DFT results

| Compound | Space group | System | Method | Energy of formation [eV per atom] | expt. |
|---|---|---|---|---|---|
| Ga2Al7As9 | P31m, #157 | - | r2SCAN+rVV10 | -0.57 | - |
| Pt2Se3S | P-3m1, #164 | - | r2SCAN+rVV10 | -0.44 | - |
| Ba4Cu7Sc2AlO6 | Imm2, #44 | - | r2SCAN meta-GGA | -1.83 | - |
| Rh5AgSn2 | I41/amd, #141 | - | DFT (PBEsol) | -0.23 | - |
| Pt63Bi | Fm-3m, #225 | - | r2SCAN meta-GGA | 0.01 | - |
| Cs5BC5 | C2221 | no spin | r2SCAN+rVV10 | -0.06 | - |
| RbF | P63/mmc | no spin | r2SCAN meta-GGA | -2.86 | RbF (Fm-3m): formation enthalpy -558 kJ/mol (298 K, thermochemical tables) |
| Li3Ba3Lu2ScO9 | C2221, #20 | - | r2SCAN+rVV10 | -3.13 | - |
| LiV2Te3 | P6322, #182 | - | r2SCAN+rVV10 | -0.73 | - |
| LiAcMg7Zn15N16 | P3m1, #156 | - | r2SCANh | -0.35 | - |
| LiTaO2 | P63/mmc, #194 | - | r2SCAN meta-GGA | -2.59 | - |
| Li8Ca2Cu19 | P-3m1, #164 | - | r2SCAN+rVV10 | 0.01 | - |
| Ho6Ir5 | Immm, #71 | - | r2SCAN meta-GGA | -0.95 | - |
| VW3C4 | P63mc, #186 | - | DFT (PBEsol) | -0.25 | - |
| Ga3AlP4 | I-42m, #121 | - | r2SCAN meta-GGA | -0.58 | - |
| RbLi2Mn2SiAs | P4/nmm | - | r2SCAN meta-GGA | -0.44 | - |
| AlTi36N40 | P-4, #81 | - | r2SCAN meta-GGA | -1.88 | - |
| LiMg3InTe5 | P1 | - | r2SCAN+rVV10 | -0.91 | - |
| BaPd4Al2Si2 | P4/mmm, #123 | - | r2SCAN meta-GGA | -0.78 | - |
| CsSc3Zr2N6 | P-3m1 | - | r2SCAN meta-GGA | -1.79 | - |
| TlGaTi4O10 | I4/m, #87 | - | r2SCAN meta-GGA | -2.90 | - |
| UPt6Pb | P4/mmm, #123 | - | r2SCAN meta-GGA | -0.48 | - |
| In2Ta4O11 | R-3c, #167 | - | HSE06 hybrid DFT | -2.52 | - |
| CsPb2Nb3O10 | Pmc21, #26 | - | HSEsol | -2.38 | - |
| La2OCl4 | P21/m, #11 | - | r2SCAN meta-GGA | -3.04 | - |
| AlGe3V8O16 | P-4m2, #115 | - | r2SCAN meta-GGA | -2.31 | - |
| Nb3AlC2 | P-3m1, #164 | - | DFT-LDA | -0.57 | - |
| Na8TiAs4 | Fd-3m | - | r2SCAN meta-GGA | -0.69 | - |
| La2PtN2 | I4/mmm, #139 | - | r2SCAN+rVV10 | -1.48 | - |
| Ba9Ni4Sn5O27 | Cm | - | r2SCAN meta-GGA | -2.20 | - |
| ScZrCo2Si2 | Pmc21, #26 | - | r2SCAN meta-GGA | -0.80 | - |
| RbHf3B9 | P6/mmm | - | r2SCAN meta-GGA | -0.56 | - |